Computed values

| crystal | symmetry | functional | remark | result | experiment |
|---|---|---|---|---|---|
| B35 CoSn | - | r²SCAN | the magnetic order is undecided | magnetic moment 0.00 μB per atom | - |
| Co1 Li1 Na4 S4 | I222, no. 23 | r²SCAN | - | magnetic moment 0.00 μB per atom | - |
| La₂CH₂ | P3̄m1, no. 164 | GGA-PBE | - | volume 17.7 Å³ per atom | - |
| Mn1 Ni3 Si4 Sm4 | Pm, no. 6 | LDA | - | density 7.95 g/cm³; states at Fermi level 0.66 per eV per atom | - |
| C1 Cr2 N1 | P6̄m2, no. 187 | GGA-PBE | - | shear modulus 265 GPa; Young's modulus 636 GPa | - |
| Cr2 Mn1 O8 V1 | Imm2, no. 44 | r2SCAN+U | - | largest atomic moment 2.67 μB; magnetisation 0.81 T; size of the spin polarisation at Fermi level 100 %; lead of parallel spins over the best other order 11 meV per magnetic atom | - |
| Al1 Ca2 Co1 O5 | P1, no. 1 | r²SCAN | - | density 3.91 g/cm³; cohesive energy 5.68 eV/atom | - |
| NaNbO₃ (sodium niobate) | Pna2₁, no. 33 | r²SCAN | - | volume 11.8 Å³ per atom | NaNbO3 (Pbcm): volume = 11.88 Å³/atom (diffraction) |
| Cl3 Fe1 Rb1 | I4/mcm, no. 140 | HSE06 | - | calculated band gap 3.50 eV | - |
| BiCoO3 | Pcca | r²SCAN | - | formation energy -1.20 eV per atom | - |
| Mn2 O6 Ti1 | P1, no. 1 | r2SCAN+rVV10 | - | volume 9.6 Å³ per atom | - |
| Ni2V2O7 | C2/m | r2SCAN+U | - | calculated band gap 2.28 eV | - |
| Co1 F6 Lu1 | P1̄, no. 2 | r2SCAN+U | - | shear modulus 23.9 GPa; Young's modulus 46 GPa | - |
| Rb2ZrO3 | Cmc21 | r²SCAN | - | volume 19.6 Å³ per atom | - |
| Cs2 F3 Mn1 | C2/m, no. 12 | r2SCAN+U | - | density 3.51 g/cm³; energy above competing phases 168 meV/atom | - |
| TbPdGe2 | Immm | r²SCAN | 4f moments left out | magnetic moment 0.00 μB per atom | - |